Q: What does r2SCAN+rVV10 give for KInTe2 (No. 160)?
A: The volume is 38.8 Å³ per atom.
Experiment gives KInTe2 (I4/mcm) a volume of 33.53 Å³/atom (diffraction).

Q: What does DFT (r2SCAN) give for Hf6Pd16AlSi6 (Fm-3m)?
A: The density is 11.03 g/cm³, the cohesive energy is 5.48 eV/atom and the states at Fermi level is 0.42 per eV per atom.

Q: What does DFT (r2SCAN) give for Sc7Ti3B12N3Cl (No. 156)?
A: The volume is 10.3 Å³ per atom.

Q: What does r2SCAN+rVV10 give for CdZn3As2Cl2 (Pmc21)?
A: The shear modulus is 15 GPa and the Young's modulus is 41 GPa.

Q: What does hybrid DFT (HSE06) give for AgBiMnTeO6 (No. 4)?
A: The largest atomic moment is 4.17 μB, the magnetisation is 0.00 T and the lead of parallel spins over the best other order is -9 meV per magnetic atom.

Q: What does r2SCAN+rVV10 give for Ta2WMo2O14 (No. 31)?
A: The net moment is 0.00 μB per atom.

Q: What does DFT (r2SCAN) give for HfZrO4 (P-4m2)?
A: The bulk modulus is 195 GPa.

Q: What does DFT (r2SCAN) give for FeCo3Si4 (No. 146)?
A: The shear modulus is 137 GPa and the Young's modulus is 341 GPa.

Q: What does DFT (r2SCAN) give for Na5AlO4 (No. 59)?
A: The calculated least direct gap is 3.06 eV.

Task: estimate the DFT (r2SCAN) result for Zr7W2Ge2C8 (No. 194).
Answer: density 8.12 g/cm³, energy above competing phases 80 meV/atom, cohesive energy 7.23 eV/atom and states at Fermi level 0.28 per eV per atom

Q: What does DFT (r2SCAN) give for Bi3VMoSiO12 (No. 1)?
A: The energy of formation is -2.04 eV per atom.

Q: What does DFT (r2SCAN) give for Ni2PtCu2Al5 (No. 123)?
A: The shear modulus is 67 GPa and the Young's modulus is 176 GPa.

Q: What does r2SCAN+U give for Ba7Cu4HgIr4O24 (P2)?
A: The energy of formation is -1.71 eV per atom.

Task: estimate the DFT (r2SCAN) result for PdTe2 (No. 205).
Answer: volume 24.7 Å³ per atom
Experimentally, PdTe2 (P-3m1) has a volume of 23.90 Å³/atom (113 K, diffraction).

Task: estimate the DFT (r2SCAN) result for Pt4Au3In(110) (No. 123).
Answer: work function 4.97 eV

Task: estimate the r2SCAN+rVV10 result for Na4Mo3As3H (No. 11) (spin-restricted).
Answer: volume 18.9 Å³ per atom

Task: estimate the DFT (r2SCAN) result for BeGaAlSiN4(102) (No. 82).
Answer: surface energy 2.47 J/m²

Task: estimate the DD-r2SCANH with spin-orbit coupling result for YInSe2 (R-3m).
Answer: excess of the least direct gap over the band gap by DD-r2SCANH 0.97 eV

Q: What does DFT (r2SCAN) give for ZrTi4N6(001) (No. 63)?
A: The work function is 3.99 eV.

Q: What does DFT (r2SCAN) give for the (101) surface of Ca2CrO4 (Pbam)?
A: The surface energy is 0.65 J/m².

Task: estimate the r2SCAN+rVV10 result for Ba4Bi3 (I-43d).
Answer: density 6.57 g/cm³, energy above competing phases 22 meV/atom, cohesive energy 3.53 eV/atom and states at Fermi level 1.05 per eV per atom

Task: estimate the r2SCAN+rVV10 result for the (11-20) surface of NdAl3C3 (R3m) (remark: 4f levels left out).
Answer: ionization potential 3.65 eV

Q: What does r2SCAN+U give for Mg8Mo16O31N (No. 8)?
A: The energy of formation is -2.17 eV per atom.

Q: What does DFT (r2SCAN) give for the (001) surface of Ba2Au2Ge (Immm)?
A: The surface energy is 0.59 J/m².

Q: What does DFT-PBEsol give for CsLaIr4Ge2Si2 (No. 123)?
A: The volume is 20.7 Å³ per atom.

Q: What does DFT (r2SCAN) give for HfZn2Al (P4/mmm)?
A: The energy of formation is -0.36 eV per atom.

Task: estimate the r2SCAN+rVV10 result for NbS3-I (No. 2).
Answer: volume 19.2 Å³ per atom

Task: estimate the DFT (r2SCAN) result for U2Zr6P9 (No. 162).
Answer: shear modulus 59 GPa and Young's modulus 149 GPa

Task: estimate the r2SCAN+rVV10 result for Bi2Mg3O6(OH)4 (No. 8).
Answer: energy of formation -1.63 eV per atom

Task: estimate the r2SCAN+rVV10 result for PdSiSe (Pca21).
Answer: volume 17.7 Å³ per atom

Q: What does DFT (r2SCAN) give for the (100) surface of Ag8NbP7N16 (P-4) (remark: may be polar)?
A: The surface energy is 1.39 J/m².

Q: What does DFT (r2SCAN) give for YHfN2 (R-3m)?
A: The energy of formation is -1.99 eV per atom.